Simulation summary

MACE-MPA-0 (machine-learned potential) gives Li2Tl2STe3 [C2] a mean atomic volume of 31.6 A^3/atom.
As measured, CO2 (Pa-3) has a volume of 14.82 Å³/atom (150 K, diffraction). DFT-r2SCAN predicts that CO2 [C2] has a mean atomic volume of 9.1 A^3/atom.
r2SCAN+D3(BJ) predicts that Rb2WOCl5 [I4mm] has a mean atomic volume of 26.0 A^3/atom.
PET-OMAD-S (machine-learned potential) predicts that BaSrPd2Zn2 [P-3m1] has a mean atomic volume of 24.3 A^3/atom.
DFT-r2SCAN gives K2NbBiO6 [Fm-3m] a mean atomic volume of 13.6 A^3/atom.
As measured, GeO2 (P42/mnm) has a volume of 9.21 Å³/atom (diffraction). DFT-PBEsol gives fluorite-type GeO2 a mean atomic volume of 9.1 A^3/atom.
PET-MAD-S 1.6 (machine-learned potential) predicts that InGa2BAs4 [R3m] has a mean atomic volume of 21.8 A^3/atom.
DFT-r2SCAN gives CsRbSbF5 [Amm2] a mean atomic volume of 20.2 A^3/atom.
DFT-r2SCAN predicts that BaCaAg4Sn4 [Cmmm] has a mean atomic volume of 25.9 A^3/atom.
DFT-HSE06 gives Fr2MoAgBr6 [Fm-3m] a mean atomic volume of 33.7 A^3/atom.
DFT-r2SCAN predicts that Hf3NbRh2 [P4/mmm] has a mean atomic volume of 18.0 A^3/atom.
r2SCAN+SOC predicts that CaZnAl [Imma] has a mean atomic volume of 20.2 A^3/atom.
SOGGA predicts that IrPdCuGa [F-43m] (-1% (001) biaxial strain) has a mean atomic volume of 13.1 A^3/atom.
DFT-PBEsol gives Al4AsSbBi2 [P2/m] (at 2 GPa) a mean atomic volume of 22.3 A^3/atom.
DFT-HSE06 predicts that La2AgAuIn2Ga4 [C2] (-0.8% biaxial strain in the (001) plane) has a mean atomic volume of 22.0 A^3/atom.
MACE-MPA-0 (machine-learned potential) gives Ba2TaSnO6 [P4/mmm] (+1.5% uniaxial strain along [110]) a mean atomic volume of 15.2 A^3/atom.
DFT-PBEsol predicts that RbCsCd2As2 [P-3m1] has a mean atomic volume of 32.8 A^3/atom.
PET-OMat-S (machine-learned potential) predicts that InGaPAs [Pmc2_1] has a mean atomic volume of 25.0 A^3/atom.
DFT-HSE06 predicts that Li3LaP2 [P-3m1] has a mean atomic volume of 17.6 A^3/atom.
MACE-MPA-0 (machine-learned potential) gives Ta3W2Ti [Cmm2] a mean atomic volume of 17.3 A^3/atom.
SOGGA gives SrAg2P2 [I4/mmm] a mean atomic volume of 19.0 A^3/atom.
Experimentally, unstrained TaS2 (Fmm2) has a volume of 35.06 Å³/atom (diffraction). r2SCAN+D3(BJ)-ATM predicts that 4Hb-TaS2 (+1% (0001) biaxial strain) has a mean atomic volume of 19.7 A^3/atom.
DFT-PBEsol predicts that TaVTi4Ga2 [I4/mmm] (+1% biaxial strain in the (001) plane) has a mean atomic volume of 15.5 A^3/atom.
revTPSS gives Mg4Rh3Ir [R-3m] a mean atomic volume of 14.7 A^3/atom.